We ran DFT-PBE on a neutral vacant Ti site in titanium tantalum silicide TiTaSi4 (F222) (36-atom cell, from the pure elements) (remark: doubtful: it includes the strain energy of another functional's geometry) and found that its formation energy is 3.80 eV.
When the (111) surface of Ca3Sr (Pm-3m) (9.7 Å film) is calculated with DFT (LDA), the calculated band gap is 0.00 eV.
We ran PET-OMAD-S (machine-learned potential) on SrI2 (Pnma) and found that its volume is 41.3 Å³ per atom. In experiments on it, the volume is 42.38 Å³/atom (diffraction).
We ran DFT-PBE on a (110) slab of hafnium titanium nitride HfTiN2 (P4/mmm) (6.6 Å film) and found that its surface energy is 1.33 J/m².
We ran PBE0@PBE on Mg3SSe2(11-20) (P3m1) (8.3 Å film) and found that its electron affinity is 2.71 eV.
When intermetallic WMo3(010) (Immm) (4.4 Å film) is calculated with DFT-PBEsol, the work function is 4.52 eV.
We ran DFT-r2SCAN on LiNaNbO6Ta (C2) (remark: doubtful: it includes the strain energy of another functional's geometry) and found that its energy of mixing from Li2TaNbO6 and Na2TaNbO6 in the C2 structure is -0.992 meV/atom.
When Al6BGaN8 (Cm) is calculated with RPBE+D3 (remark: doubtful: it includes the strain energy of another functional's geometry), the formation energy is -1.05 eV per atom.
We ran SCAN on substitutional Sn on the Al site (site 1 of 3) in indium aluminum oxide InAl3O6 (R3) (1 in 12) (remark: doubtful: it includes the strain energy of another functional's geometry) and found that its substitution energy is 7.15 eV.
We ran DFT-PBE on alpha-cristobalite silicon dioxide(001) (P43212) (8.8 Å film) and found that its ionization potential is 8.13 eV. When SiO2 (amorphous) is measured, the ionisation energy is 9.4 eV.
When substitutional O on the N site (next to 6 Sc) in scandium aluminum nitride Sc5AlN6 (C2/m) (1 in 12) is calculated with DFT-PBE, the lattice constant a is 16.31 Å, the lattice constant b is 3.142 Å, the lattice constant c is 5.461 Å, the mean distance from the doped site to its 6 nearest neighbours is 2.274 Å and the change in volume per atom is -0.463 %.
When AlBP2(010) (Cm) (8.3 Å film) is calculated with DFT-PBE, the work function is 4.93 eV.
We ran DFT (LDA) on the titanium indium nitride Ti2InN (P63/mmc) and found that its density of states within about 0.4 eV of the Fermi level is 0.519 states/eV per atom.
We ran MACE-MPA-0 (machine-learned potential) on Li2GeO3 (lithium metagermanate) (Cmc21) and found that its volume is 11.1 Å³ per atom. As measured, Li2GeO3 (Cmc21) has a volume of 10.66 Å³/atom (diffraction).
When Al10BGaN12 (P1) is calculated with DFT-PBE, the mean distance from B to its 4 nearest neighbours is 1.669 Å.
We ran DFT (LDA) on a neutral La vacancy in LaSbTe (P4/nmm) (24-atom cell) (remark: doubtful) and found that its density of states within about 0.4 eV of the Fermi level is 0.508 states/eV per atom.